* Ba2Sr3InGa5 (P-6m2), Pb substituting for Ga (3-fold site), 1 in 20: DFT-PBEsol substitution energy 0.1 eV
* CaCuIn (P-62m), (10-10) surface, 12.7 Å film: DFT-r2SCAN density of states within about 0.2 eV of the Fermi level 0.555 states/eV per atom
* CuClI (P-1, triclinic): r2SCAN+D4+SOC (remark: doubtful: it includes the strain energy of another functional's geometry) formation energy -0.5 eV/atom
* ZrPtSSe3 (Pm, monoclinic), ultrathin sheet, 1 layer: r2SCAN+D3(BJ)-ATM cleavage energy 0.3 J/m2
* ScRhCuSi2 (scandium rhodium copper silicide) (I-4m2, tetragonal), neutral silicon on the copper site, 25-atom cell, from the pure elements: SCAN+rVV10 (remark: doubtful: it includes the strain energy of another functional's geometry) formation energy 0.3 eV
* lutetium pyrosilicate (P21/c, monoclinic), (010) slab, 5.3 Å film: PBEsol+D3 calculated smallest direct gap 3.507 eV; vs expt.: bulk Lu2Si2O7 (C2/m): optical gap 7.15 eV (10 K, exciton peak in synchrotron VUV luminescence excitation)
* KAgSe (potassium silver selenide) (P4/nmm, tetragonal), substitutional lead impurity at the silver site, 1 in 8: SOGGA substitution energy 1.1 eV
* NbCrTe5 (niobium chromium telluride) (P21/m, monoclinic): TM (remark: doubtful: it includes the strain energy of another functional's geometry) formation energy -0.4 eV/atom
* MgCd3SSe3 (Cm, monoclinic), (010) slab, 10.6 Å film: DFT (LDA) ionization energy 6.1 eV
* Fe3CoP4 (iron cobalt phosphide) (Pm, monoclinic), neutral phosphorus vacancy defect (site 3 of 4), 32-atom cell, from the pure elements: DFT-PBEsol formation energy 3.6 eV
* NbSe2IBr (P-1, triclinic): HSE06+D3(BJ) (remark: doubtful: it includes the strain energy of another functional's geometry) formation energy -0.9 eV/atom
* Ag2CdSnS3Se (Cm, monoclinic): DFT-HSE06 onset of strong absorption (10 per μm) 2.804 eV, reflectance at 589 nm 18.63 %, refractive index at 589 nm 2.496, extinction coefficient at 589 nm 0.218, refractive index at 193 nm 2.255, extinction coefficient at 193 nm 1.258
* InAl4P2As3 (Imm2, orthorhombic), (100) slab, 8.0 Å film: DFT-HSE06 calculated band gap 1.6 eV
* scandium monoselenide (P63/mmc, hexagonal): DFT-r2SCAN lattice constant a 3.821 Å, lattice constant c 12.90 Å
* Ga3AlAs3Sb (Cm, monoclinic): DFT-PBEsol volume 24 Å³/atom
* WIr (P4/mmm), (110) surface, 9.7 Å film: PET-OMat-S (machine-learned potential) surface energy 3.3 J/m2